Calculations on Zr2MoPd (#225) with r²SCAN yield a density of 8.71 g/cm³, an energy above competing phases of 61 meV/atom, a cohesive energy of 5.62 eV/atom and a states at Fermi level of 0.43 per eV per atom.

Calculations on TlIn2GaSe4 (#23) with the study of doping limits (r²SCAN, against HSE06's band edges) yield a n-type doping limit below the conduction-band bottom of 0.00 eV.

Calculations on Ba2TiO4 (001) (#139) with r²SCAN+rVV10 yield an ionization potential of 3.4 eV.

Calculations on Al2BiAs (#122) with r²SCAN+rVV10 yield a bulk modulus of 60 GPa.

Measurements on AgNbO3 (Pbcm) find an optical gap of 2.8 eV (roughly, at an unstated temperature, by optical absorption, on a polycrystal). Calculations on AgNbO3 (C2/m) with HSE06 yield a calculated least direct gap of 3.14 eV.

Calculations on Cu3Mn(IO3)6 (#2) with r²SCAN (remark: the magnetic order is undecided) yield a net moment of 0.1 μB per atom.

Calculations on MgIr2Si (#123) with r²SCAN yield a net moment of 0.0 μB per atom.

Calculations on La4Zn2N (11-2) (#12) with r²SCAN yield a surface energy of 0.8 J/m².

Calculations on SrLa2WO7 (#14) with HSE06 yield a calculated band gap of 4.5 eV.

With r²SCAN, we obtain for the (001) surface of Mn4Ni15Sb (P4/mmm) a work function of 4.5 eV.

With r²SCAN, we obtain for ThPb (#141) a net moment of 0.0 μB per atom.

Calculations on Co5Ir2 (112) (#12) with r²SCAN yield a work function of 5.2 eV.

Calculations on Ti2ZnAl (P4/mmm) with r²SCAN yield an energy of formation of -0.4 eV per atom.

With r²SCAN, we obtain for LaBiO4 (#15) a shear modulus of 53 GPa and a Young's modulus of 138 GPa.

With HSE06, of the electrons alone, at long wavelengths, we obtain for normal spinel MnGa2O4 a refractive index of 1.930 and a birefringence of 0.000.

Calculations on BaThO3 (#62) with r²SCAN yield an elongation of the equilibrium shape of 1.01, a flatness of the equilibrium shape of 1.01, a share of the equilibrium shape on its main form of face of 35 %, a mean surface energy of the equilibrium shape of 0.912 J/m², a formation energy of a 5 nm particle of -3.491 eV per atom and a sphericity of the equilibrium shape of 0.92.

Calculations on Mg2Al2Se4S (#164) with r²SCAN+rVV10 yield a density of 3.70 g/cm³, an energy above competing phases of 29 meV/atom and a cohesive energy of 4.02 eV/atom.

Calculations on the (10-1) surface of Ba2GeTe2Se2 (P21/m) with RPBE (remark: relaxed again to a volume 11% larger than its try's) yield an adsorption energy of C by RPBE of 4.76 eV.

Calculations on ZnMn23F48 (P1) with r²SCAN+U yield a largest atomic moment of 4.24 μB, a magnetisation of 0.06 T and a lead of parallel spins over the best other order of -17 meV per magnetic atom.

With r²SCAN+U+rVV10, we obtain for Ni2Mn3O8 (#31) an energy of formation of -1.7 eV per atom.

With r²SCAN+rVV10, we obtain for MgGa2SnN4 (I-42m) a volume of 12 Å³ per atom.

With PBEsol, we obtain for LaCu4 (I-4m2) a shear modulus of 33 GPa and a Young's modulus of 89 GPa.

Calculations on MnP-type PtSi (011) with LDA yield a surface energy of 1.4 J/m².

Calculations on Ho3Ge2Si3 (#190) with r²SCAN yield a volume of 20 Å³ per atom.

Calculations on Tm2Rh3Ge5 (#15) with r²SCAN yield an energy of formation of -0.8 eV per atom.

Calculations on Co3Be5 (Im-3m) with RPBE yield an adsorption energy of H by RPBE of -0.70 eV and an adsorption energy of OH by RPBE of -0.95 eV.

Calculations on Hg3SnO2F6 (#164) with HSE06+D3 yield a calculated least direct gap of 3.45 eV, a calculated band gap with spin-orbit coupling of 3.30 eV, a density of 6.75 g/cm³ and an energy above competing phases of -73 meV/atom.

Calculations on β-La2WO6 (P212121) with r²SCAN yield a bulk modulus of 130 GPa.

With r²SCAN+D4, we obtain for ScSe2S (Cmcm) a net moment of 0.0 μB per atom.

With r²SCAN+rVV10, we obtain for CsCuHfTe3 (#63) a shear modulus of 20 GPa and a Young's modulus of 49 GPa.

Calculations on PbZrO4 (#88) with HSE06 yield a calculated band gap of 3.0 eV.

With r²SCAN, we obtain for NiIr2 (110) (#71) (no spin) a surface energy of 2.3 J/m².